{"formula": "(001)-oriented α-cristobalite-like carbon dioxide surface", "case": "film 7.1 angstroms in thickness", "xc": "WC", "ionization energy [eV]": 8.8}
{"formula": "wurtzite CdS", "sg": "P63mc", "case": "(10-10) surface, 10.7 Å film", "xc": "DFT-PBEsol", "ionization energy [eV]": 5.9, "experiment": "CdS (P63mc): ionisation energy 7.26 eV (photoemission)"}
{"formula": "HgSnCO", "sg": "R3m", "case": "(11-20) surface, 7.2 Å film", "xc": "WC", "ionization energy [eV]": 5.0}
{"formula": "Bi3SbTe6", "sg": "Cm", "case": "sheet, 3 layers", "xc": "PBE0@PBE", "remark": "doubtful", "ionization energy [eV]": 5.4}
{"formula": "(112̄0)-oriented ZnInAlO₄ surface", "sg": "R3m", "case": "film 4.9 angstroms in thickness", "xc": "r2SCAN+D3(BJ)", "ionization energy [eV]": 5.8}
{"formula": "BiSbSe3", "case": "As substituting for Bi in a sheet, 1 in 7", "xc": "DFT-PBE", "ionization energy [eV]": 5.5}
{"formula": "Sb₂Te₃ (antimony telluride)", "sg": "R3̄m", "case": "2D sheet, layer count 2", "xc": "DFT-HSE06", "ionization energy [eV]": 4.8}
{"formula": "Al₃P₂As", "case": "(100) surface slab, approx. thickness: 8 Å, orientation: {110} (parent cubic basis), substitution: N for outermost As", "xc": "DFT-HSE06", "ionization energy [eV]": 5.8}
{"formula": "γ-indium monoselenide", "case": "2D sheet, layer count 2", "xc": "PBE+D3", "ionization energy [eV]": 5.6}
{"formula": "CsCl", "case": "(110) film, about 8 Å thick, with Rb for the outermost Cs", "xc": "DFT-r2SCAN", "ionization energy [eV]": 5.9}
{"formula": "AgP2", "sg": "P21/c", "case": "(001) surface, 10.9 Å film", "xc": "PBE+D3", "ionization energy [eV]": 5.2}
{"formula": "alpha-V2O5", "sg": "Pmmn", "case": "sheet, 1 layer", "xc": "DFT (LDA)", "ionization energy [eV]": 9.1}
{"formula": "WMoS₂Se₂", "case": "point defect Cl_Se in a sheet, +2.25% in-plane biaxial strain, 12.5% Cl doping", "xc": "DFT-HSE06", "ionization energy [eV]": 4.6}
{"formula": "2H-WTe2", "sg": "P63/mmc", "case": "sheet, 2 layers", "xc": "DFT (LDA)", "ionization energy [eV]": 4.8}
{"formula": "(110)-oriented rocksalt lead selenide surface", "case": "film 8.8 angstroms in thickness", "xc": "DFT-HSE06", "ionization energy [eV]": 5.1}
{"formula": "(100)-oriented Hf₃SiO₈ surface", "sg": "Cmmm", "case": "film 9.9 angstroms in thickness", "xc": "DFT-PBE", "ionization energy [eV]": 6.4}